Simulation summary

Formula, Symmetry, System, Theory, Remark, Result, measured
fcc gold, -, uniaxially strained by +1% along [110], AM05, -, volume 16.9 Å³/atom, "unstrained Au (Fm-3m): volume 16.88 Å³/atom (293 K, diffraction)"
ordered Zr3Mo0.5W1.5, "Amm2, no. 38", -, DFT-PBEsol, without LO-TO splitting, ω_max(Γ) 212 cm-1, -
ScSbCr2O6, "R3, no. 146", -, DFT-HSE06, not the ground state; doubtful, conduction-band effective mass 1.42 m_e, -
dilead silicate, "I4/mmm, no. 139", -, MACE-MPA-0 (machine-learned potential), without LO-TO splitting, ω_max(Γ) 655 cm-1, -